Computed values

tolbachite (copper dichloride); revPBE+D3 (remark: in its own antiferromagnetic order); magnetization M: 0.00 μ_B/atom
gamma-trigermanium tetranitride (Fd$\bar{3}$m, cubic); DFT-r2SCAN; cohesive energy (E$_{c}$): 4.43 eV atom⁻¹
aluminium oxide hydroxide (Pmn2$_{1}$, orthorhombic); BLYP; isotropic modulus of rigidity: 108 GPa; isotropic Young's modulus: 247 GPa; isotropic Poisson's ratio: 0.146; elastic modulus C$_{11}$: 388 GPa; elastic modulus C$_{12}$: 67.3 GPa; elastic modulus C$_{13}$: 105 GPa [measured: shear modulus 145.2 GPa (single crystal, Brillouin scattering)]
Bi2Mo2O9 (P21/c); vdW-DF-cx; ΔE$_{f}$: -1.79 eV atom⁻¹
Ba$_{2}$BiInS$_{5}$ (Cmc2$_{1}$, orthorhombic); DFT-PBE; calculated energy gap: 1.47 eV [measured: band gap 1.55 eV (UV-vis-NIR optical absorption)]
chalcopyrite AgGaS2 (I-42d); DFT-PBE; cell volume per atom: 22.1 Å³ per atom [measured: volume 21.15 Å³/atom (diffraction)]
Ta$_{4}$AlC$_{3}$ (P6$_{3}$/mmc, hexagonal); HSE06+D3 (remark: without LO-TO splitting); ω$_{max}$(Γ): 763 cm-1 [measured: highest zone-centre phonon 685 cm⁻¹ (α, highest Raman-active mode, E1g, Raman spectroscopy)]
barium disilicate (Pnma, orthorhombic); revPBE+D3; electronic dielectric constant: 2.76
Pb$_{4}$Ga$_{4}$GeS$_{12}$ (P$\bar{4}$2$_{1}$c, tetragonal); DFT-HSE06; cell volume per atom: 24.6 Å³ per atom [measured: volume 23.43 Å³/atom (293 K, diffraction)]
CsSbS$_{2}$ (P2$_{1}$/c, monoclinic), using the r2SCAN-rVV10 relaxed structure; LC-ωPBE; calculated min. direct gap: 7.32 eV
Ba$_{8}$Sn$_{4}$S$_{15}$ (Pca2$_{1}$, orthorhombic); DFT-r2SCAN; lattice parameter a: 28.921 Å; unit-cell parameter b: 8.612 Å; c: 25.574 Å
palladium cobalt oxide delafossite; r2SCAN0; lattice parameter a: 2.811 Å; c: 17.603 Å [measured: a = 2.83, c = 17.743 Å (delafossite)]